Simulation summary

HfSe4Zr (P2/m, monoclinic) | DFT (LDA) | V/N: 23.2 Å3/atom
Al2In2AsSb3 (Cmm2) | PET-OMAD-S+D3(BJ) (machine-learned potential) | V/N: 29.1 Å3/atom
HgSeTeZn (P3m1, trigonal) | r²SCAN+D3(BJ) | V/N: 28.4 Å3/atom
LaLuO7Zr2 (Imma, orthorhombic) | r²SCAN+rVV10 | V/N: 13.5 Å3/atom
Mg2O8Pt3 (R-3m, rhombohedral) | SevenNet-l3i5 (machine-learned potential) | V/N: 12.2 Å3/atom
SnSi2O6 (C222) | DFT-PBEsol | V/N: 16.2 Å3/atom
BGaN2 (P3m1, trigonal) | DFT-PBEsol | V/N: 8.6 Å3/atom
Co3Fe3Ge3LiSi (R3m, rhombohedral) | PET-OMat-S (machine-learned potential) | V/N: 12.3 Å3/atom
AsTh (Pm-3m, cubic) | DFT-PBEsol | V/N: 23.4 Å3/atom; vs observed: AsTh (Fm-3m): volume 26.62 Å³/atom (diffraction)
CuGeInO6Sn (R3, rhombohedral) | DFT-PBE | V/N: 12.0 Å3/atom
In2TeSe (R3m) | MACE-MPA-0+D3(BJ) (machine-learned potential) | V/N: 32.4 Å3/atom
CGe3Si2 (Imm2, orthorhombic) | DFT-PBEsol | V/N: 17.8 Å3/atom